Q: What does r2SCAN give for SrMnTh<sub>2</sub>N<sub>5</sub> (I4/mcm)?
A: The average volume per atom is 14.6 Å3/atom.

Q: What does r2SCAN give for RbNi2P2 (Cmcm)?
A: The average volume per atom is 20.0 Å3/atom.

Task: estimate the r2SCAN result for Ni2Be2P (P3m1).
Answer: average volume per atom 10.2 Å3/atom

Q: What does PBEsol give for Sc<sub>2</sub>TlC (P6<sub>3</sub>/mmc)?
A: The average volume per atom is 18.1 Å3/atom.

Task: estimate the r2SCAN+rVV10 result for Cs2HgSnTe4 (P4/nbm).
Answer: average volume per atom 38.8 Å3/atom

Task: estimate the PBE0 result for CsRb<sub>2</sub>Hf<sub>3</sub>Ge<sub>3</sub>TaO<sub>16</sub> (Cm).
Answer: average volume per atom 21.2 Å3/atom

Q: What does r2SCAN give for HoRh4B4 (P42/nmc)?
A: The average volume per atom is 11.6 Å3/atom.

Q: What does r2SCAN give for Cs<sub>3</sub>Bi<sub>2</sub>V<sub>3</sub>O<sub>12</sub> (C2/c)?
A: The average volume per atom is 18.0 Å3/atom.

Task: estimate the r2SCAN result for PaMnGe (C2/m).
Answer: average volume per atom 18.0 Å3/atom

Q: What does r2SCAN give for NbMoCH (I-4m2)?
A: The average volume per atom is 10.1 Å3/atom.

Task: estimate the HSE06 result for W<sub>2</sub>Be<sub>2</sub>C<sub>3</sub> (P6<sub>3</sub>/mmc).
Answer: average volume per atom 8.6 Å3/atom

Task: estimate the r2SCAN+rVV10 result for InSn<sub>3</sub> (Pm-3m).
Answer: average volume per atom 26.6 Å3/atom

Task: estimate the r2SCAN result for SrMg2N2 (P-3m1).
Answer: average volume per atom 14.3 Å3/atom

In the lab, TiNi3 (P63/mmc) shows a volume of 11.67 Å³/atom (diffraction).
Task: estimate the r2SCAN result for L12 TiNi3 (Pm-3m).
Answer: average volume per atom 11.4 Å3/atom

Task: estimate the r2SCAN result for MgPtAs<sub>6</sub> (R-3).
Answer: average volume per atom 21.1 Å3/atom

Q: What does r2SCAN give for Ti<sub>3</sub>Si<sub>2</sub>N<sub>6</sub> (P-3m1)?
A: The average volume per atom is 10.3 Å3/atom.

Task: estimate the r2SCAN result for Mg<sub>2</sub>Cu<sub>6</sub>Si<sub>3</sub> (Ibam).
Answer: average volume per atom 13.4 Å3/atom

Task: estimate the r2SCAN result for Ba3SrGa4Al2O12Te (Cm).
Answer: average volume per atom 19.9 Å3/atom

Task: estimate the r2SCAN result for Cu3NiPd2O6 (I4122).
Answer: average volume per atom 11.1 Å3/atom

Q: What does HSEsol give for CdI (R-3m)?
A: The average volume per atom is 37.4 Å3/atom.

Task: estimate the r2SCAN result for CaRe<sub>2</sub>Ge<sub>2</sub> (I4/mmm).
Answer: average volume per atom 18.2 Å3/atom

Task: estimate the PBEsol result for Ca<sub>6</sub>Ta<sub>7</sub>N<sub>14</sub> (R-3).
Answer: average volume per atom 12.1 Å3/atom

Task: estimate the r2SCAN result for Ca<sub>5</sub>Ni<sub>2</sub>In (I4/mcm).
Answer: average volume per atom 27.3 Å3/atom

Measurements on Cu2S (P43212) find a volume of 15.02 Å³/atom (diffraction).
Q: What does r2SCAN+rVV10 give for copper(I) sulfide (Pn-3m)?
A: The average volume per atom is 19.4 Å3/atom.

In the lab, LiSm2IrO6 (P21/c) shows a volume of 11.79 Å³/atom (diffraction).
Task: estimate the r2SCAN result for double perovskite LiSm<sub>2</sub>IrO<sub>6</sub>.
Answer: average volume per atom 11.7 Å3/atom

Q: What does PBEsol give for ScIn4S6 (C2/m)?
A: The average volume per atom is 22.2 Å3/atom.

Experiment gives PrScO3 (Pnma) a volume of 13.01 Å³/atom (298 K, diffraction).
Q: What does r2SCAN give for praseodymium scandate (Pnma)?
A: The average volume per atom is 13.1 Å3/atom.

Q: What does r2SCAN give for Mn<sub>4</sub>CuGa<sub>2</sub> (I4/mmm)?
A: The average volume per atom is 14.1 Å3/atom.

Task: estimate the r2SCANh result for TlBaTiTaO<sub>6</sub> (R3m).
Answer: average volume per atom 13.2 Å3/atom

Q: What does r2SCAN give for La2InO (P4/nmm)?
A: The average volume per atom is 27.1 Å3/atom.

Task: estimate the HSE06 result for CsCuGeSe<sub>3</sub> (P4cc).
Answer: average volume per atom 32.9 Å3/atom

Task: estimate the r2SCAN result for Ca<sub>2</sub>Mg(CO<sub>3</sub>)<sub>3</sub> (C222<sub>1</sub>).
Answer: average volume per atom 11.6 Å3/atom